spinel Y2CdS4; r2SCAN+D3(BJ); calculated lowest direct band-gap energy E_dir: 1.578 eV
AgLiTaNbO6 [No. 146], with the lattice vectors of NaLiTaNbO6; HSE06@PBE; calculated lowest direct band-gap energy E_dir: 4.549 eV
hexagonal InGaO3; r2SCAN; atomic volume: 11.6 Å3/atom; vs experiment: volume 11.42 Å³/atom (diffraction)
InGaAl2Se6 [No. 8], -1.2% biaxial strain parallel to (001); PBE (remark: doubtful); mh* (harmonic average over directions): 0.689 mₑ
TmFe4As2 [No. 136]; PBE; atomic volume: 14.2 Å3/atom
half-Heusler LiInSn [No. 216]; PBEsol; atomic volume: 25.3 Å3/atom; vs experiment: volume 24.80 Å³/atom (diffraction)
SnPb2Se2Te [No. 164]; PBE (remark: doubtful: the gap is so narrow that the bands may be inverted); mh* (harmonic average over directions): 0.089 mₑ
CoNi3O4 [P2/m], -0.75% uniaxial strain along [100]; PET-OMat-S (machine-learned potential); atomic volume: 9.5 Å3/atom